Computed values

At the revPBE level, the (110) surface plane of alpha′-CoFe (10.0 Å thin film) shows a net moment of 2.3 μB/atom.

According to LDA (VWN)+U, a sheet of NiClI (R3m) (2 layers) has a net moment of 0.7 μB/atom.

According to GGA-PBE, the (10-10) surface plane of rhombohedral CoPd (R-3m, rhombohedral) (5.4 Å thin film) has a net moment of 1.1 μB/atom.

According to GGA-PBEsol, a (110) film of FeRh (about 10 Å thick) has a net moment of 2.1 μB/atom.

At the HSEsol level, a freestanding sheet of CrNbSe2S2 shows a net moment of 0.5 μB/atom.

At the GGA-PBEsol level, hcp gadolinium metal shows a net moment of 7.6 μB/atom. In the lab, it shows a saturation moment per atom of 7.63 μB (low-temperature saturation magnetization).

At the LDA level, the (0001) surface of Co2Ni (P-3m1) (18.0 Å film) shows a net moment of 1.3 μB/atom.

At the GGA-PBEsol level, the (11-20) surface plane of trigonal FeNiCu (P3m1, trigonal) (5.0 Å thin film) shows a net moment of 1.1 μB/atom.

At the vdW-DF-cx level, the (010) surface plane of orthorhombic CoPtNi (Imm2, orthorhombic) (7.3 Å thin film) shows a net moment of 1.0 μB/atom.

At the GGA-PBEsol level, monoclinic Cr2AlAs (P2_1, monoclinic) shows a net moment of 0.2 μB/atom.

According to GGA-PBE, monoclinic MgMnS2 (Cm, monoclinic) (remark: not the ground state) has a net moment of 1.2 μB/atom.

At the GGA-PBE level, orthorhombic Fe3CoNi2 (Pmmm, orthorhombic) shows a net moment of 1.8 μB/atom.

At the GGA-PBEsol level, the (111) surface plane of nickel (10.2 Å thin film) shows a net moment of 0.7 μB/atom.

At the LDA level, a sheet of MnP2GeSe6 (C2) (1 layer) shows a net moment of 0.5 μB/atom.

According to LDA (VWN), the (0001) surface plane of alpha-cobalt (P6_3/mmc, hexagonal) (15.9 Å thin film) has a net moment of 1.6 μB/atom.

At the r²SCAN level, orthorhombic TiNbO4 (Pnc2, orthorhombic) shows a net moment of 0.2 μB/atom.

At the PBE+D3(BJ) level, a sheet of CrI2 (Cmc21) (2 layers) shows a net moment of 1.3 μB/atom.

At the AM05 level, cubic VNiSi (F-43m, cubic) shows a net moment of 0.3 μB/atom.

According to r²SCAN, rhombohedral copper chromium diselenide (R3m, rhombohedral) has a net moment of 0.8 μB/atom.

At the GGA-PBEsol level, the (010) surface plane of monoclinic TiVO4 (Pc, monoclinic) (13.7 Å thin film) shows a net moment of 0.2 μB/atom.

At the WC level, rhombohedral LiCo3Fe3Si3Ge (R3m, rhombohedral) shows a net moment of 0.5 μB/atom.

At the LDA level, the (001) surface of rutile VO2 (P42/mnm) (4.2 Å film) shows a net moment of 0.1 μB/atom.

At the LDA level, monoclinic PbNiI4 (C2/m, monoclinic) shows a net moment of 0.3 μB/atom.

According to GGA-PBE, a (100) slab of RhCo (~8 Å slab cut parallel to {0001} of the hexagonal parent structure, with Ru occupying the outermost Co sites) has a net moment of 0.4 μB/atom.